First-principles data

trigonal InLiRbCsH₆ in P3m1, #156, (0001) plane strained biaxially by +1.6%, remaining dimensions unchanged by LDA => calculated energy gap 1.15 eV
trigonal MoW₄Ta in P3̄m1, #164 by HSE06 => E_f -0.08 eV/atom
Ba2SrSO6 in Fm-3m, at 4.5 GPa by PBEsol (remark: without LO-TO splitting) => ω_max(Γ) 773 cm^-1
SrCaCuGa in R3m by PBEsol => resistivity ρ at 300 K 35.0 μΩ cm
FePd3Al4 in P4/mmm by SCAN => near-Fermi-level density of states (DOS, window half-width ≈ 0.2 eV) 0.324 states/eV per atom
BaMg2Cu2 in Fmmm by HSE06 => near-Fermi-level density of states (DOS, window half-width ≈ 0.4 eV) 0.474 states/eV per atom
monoclinic Sc₂SSe₂ in C2/m, #12 by LDA => E_f -1.92 eV/atom
hexagonal CuAuBa₂P₂ in P6̄m2, #187 by PBEsol => resistivity ρ at 300 K 52.2 μΩ cm
monoclinic ordered Sc₃SiTe₀.₅Se₁.₅ in C2, #5 by PBEsol (remark: doubtful: it relaxed to a cell whose proportions differ from the given one's by over 8%) => V/N 20.5 Å³ per atom
monoclinic TiZrPSe₂ in P2/m, #10 by rVV10 => E_f -1.19 eV/atom
rhombohedral YLiSSe in R3m, #160 by GW (G0W0 from r2SCAN) => calculated direct gap E_g,dir 4.277 eV
YAuOSe in Cmme by r2SCAN => calculated energy gap 0.82 eV
tetragonal Cu₄Cd in I4/m, #87 by PBEsol => near-Fermi-level density of states (DOS, window half-width ≈ 0.2 eV) 0.288 states/eV per atom
ilmenite-type SnCaO₃ by PBE0 => calculated energy gap 5.59 eV [expt.: band gap = 4.4 eV (powder, optical absorption)]
orthorhombic ordered Hf₀.₇₅Zr₀.₂₅N in Cmmm, #65 by HISS => near-Fermi-level density of states (DOS, window half-width ≈ 0.2 eV) 0.213 states/eV per atom
monoclinic MgGeAs₂O₈ in C2/m, #12, lattice fixed to that of MgGeP₂O₈ by PBEsol => softest optical mode frequency at q = 0 (negative if unstable) 136.7 cm^-1, orientationally averaged electronic relative permittivity ε_r,∞ 3.604, orientationally averaged refractive index in the long-wavelength limit 1.898